Simulation summary

Sb2O3 (diantimony trioxide) [Fd-3m, #227] | DFT-r2SCAN | density 5.37 g cm⁻³ | decomposition energy (negative if stable) -57 meV atom⁻¹ | energy of cohesion 4.13 eV/atom [experiment: density = 5.5 g/cm³ (senarmontite, specific gravity of mineral); Sb2O3 (phase not stated): cohesive energy = 4.14 eV per atom (heats of formation)]
Na2Cd3SnAs4 [Cm, #8] | r²SCAN+rVV10 | calculated band gap 0.0 eV
Li2BeF4 [I-42m] | r²SCAN+rVV10 | volume per atom 10 Å³ per atom [experiment: Li2BeF4 (R-3): volume = 10.82 Å³/atom (diffraction)]
Ag3TaTe4 [P-43m], temperature: 300 | Boltzmann equation in r²SCAN | isotropic average of the lattice thermal conductivity tensor at room temperature (Boltzmann transport, r2SCAN meta-GGA) 2.43 W m-1 K-1 | lattice thermal conductivity along the least conductive direction at room temperature (BTE, r2SCAN) 2.43 W m-1 K-1 | ratio of maximum to minimum directional lattice thermal conductivity at room temperature from the Boltzmann transport equation with the r2SCAN functional 1.00 | mean phonon Γ/ω at room temperature (r2SCAN BTE) 2.9 % | relative coherence contribution to the lattice thermal conductivity at room temperature (BTE, r2SCAN) 2 %